Calculated properties

When Hf4CrC2N3 [I4mm] is calculated with HSE (remark: not the ground state; doubtful), the formation energy is -1.24 eV atom⁻¹.
We ran r²SCAN on Zr2Se3 [R-3] (remark: doubtful) and found that its atomic volume is 23.7 A^3/atom.
We ran vdW-DF-cx on Zr2Au2C [R-3m] (on the lattice of Ti2Au2C) and found that its N(E) within ~0.2 eV of E_F is 0.340 states/eV per atom.
We ran PET-OMat-S (machine-learned potential) on W4Pd5Pt3 [C2] and found that its G_Hill is 99.60 GPa, its Hill-averaged Young's modulus is 262.6 GPa, its Poisson's ratio (Voigt–Reuss–Hill average) is 0.318, its longitudinal acoustic velocity (polycrystalline average) is 4.718 km s⁻¹, its transverse wave speed c_T in a polycrystalline solid is 2.436 km s⁻¹ and its Debye temperature from elastic wave velocities is 327.2 K.
We ran r²SCAN on WV4 [I4/m] (ε_biax = +2% in the (001) plane, all other strains zero) and found that its average distance from each atom to its closest neighbor is 2.640 Å, its minimum distance from V to its nearest neighbors is 2.637 Å and its first-shell V bond distance (max.) is 3.094 Å.
We ran HSE on ordered MgTiIrIn0.5Al0.5 [P-4m2] (-1% biaxial strain parallel to (001)) and found that its atomic volume is 15.5 A^3/atom.
We ran HSE on ScTe2 [Immm] (ε_[010] = +1.5%, uniaxial) and found that its calculated band gap is 0.00 eV.
Measurements on unstrained Sr2Ti2Sb2OF2 (I4/mmm) find a = 4.109 Å. We ran r²SCAN on Sr2Ti2Sb2OF2 [I4/mmm] (+1.5% biaxial strain in the (001) plane) and found that its lattice parameter a is 4.160 Å, its lattice constant c is 20.72 Å, its volumetric mass density is 5.264 g/cc, its average distance from each atom to its closest neighbor is 2.440 Å, its minimum distance from Sr to its nearest neighbors is 2.490 Å and its first-shell Sr bond distance (max.) is 2.490 Å.
When Ga5N3P2 [R3m] is calculated with GGA-PBEsol, the formation energy is -0.29 eV atom⁻¹.
We ran GLLB-SC on Pb2Ca2Sb2Se [I4/mmm] and found that its directional harmonic mean hole mass ⟨1/m_h*⟩⁻¹ is 0.188 mₑ.
We ran GGA-PBEsol on TiAu4 [I4/m] (ε_[110] = +3%, uniaxial) and found that its atomic volume is 16.6 A^3/atom.
We ran GGA-PBEsol on Mn2Fe2Pd3 [Imm2] (+4.5% [100]/[010] shear strain) (remark: doubtful) and found that its average distance from each atom to its closest neighbor is 2.482 Å, its minimum distance from Mn to its nearest neighbors is 2.372 Å and its first-shell Mn bond distance (max.) is 2.978 Å.